Simulation summary

GGA-PBEsol gives ordered Ba0.5Ca0.5PAs (P-1) a mean atomic volume of 23.8 Å^3/atom.
revTPSS predicts that SnTeTl2 (I-42d) has a mean atomic volume of 39.4 Å^3/atom.
HSE06 hybrid DFT gives ordered Hg0.25Cd0.75S0.5Te0.5 (P3m1) a mean atomic volume of 30.3 Å^3/atom.
r2SCAN+rVV10 gives cubic perovskite FeO3Sr a mean atomic volume of 11.1 Å^3/atom.
GGA-PBEsol gives H2KO3PS (Cm) a mean atomic volume of 14.1 Å^3/atom. Experiment gives it a volume of 14.40 Å³/atom (293 K, diffraction).
HISS gives RbAuH2I4 (I222) a mean atomic volume of 34.8 Å^3/atom.
PET-MAD-S 1.6+D3(BJ) (machine-learned potential) gives CuLiNa2O2 (I4/mmm) a mean atomic volume of 13.5 Å^3/atom.
GGA-PBEsol predicts that GaTiZr4 (P4/mmm) has a mean atomic volume of 20.1 Å^3/atom.
HSE06 hybrid DFT gives ordered Ga0.5Al0.5BN2 (Amm2) a mean atomic volume of 8.2 Å^3/atom.
optB86b-vdW predicts that CaNiSi3 (I4mm) has a mean atomic volume of 16.1 Å^3/atom.
r2SCAN meta-GGA gives ordered Hf0.5Zr0.5O2 (Pmn2_1) (-3% strain applied along the [100] axis) a mean atomic volume of 9.9 Å^3/atom.
optB88-vdW gives Ga2La (Fd-3m) a mean atomic volume of 22.3 Å^3/atom. In the lab, Ga2La (P6/mmm) shows a volume of 23.71 Å³/atom (diffraction).
AM05 predicts that Ag2AsBa2Sn (P-6m2) has a mean atomic volume of 29.3 Å^3/atom.
WC predicts that Zn3Cu (P63/mmc) has a mean atomic volume of 12.6 Å^3/atom.
rVV10 gives ordered Zr0.5Hf0.5NbN2 (P3m1) a mean atomic volume of 11.7 Å^3/atom.
SevenNet-0 (machine-learned potential) predicts that TaNbW2C2 (Pm) has a mean atomic volume of 13.4 Å^3/atom.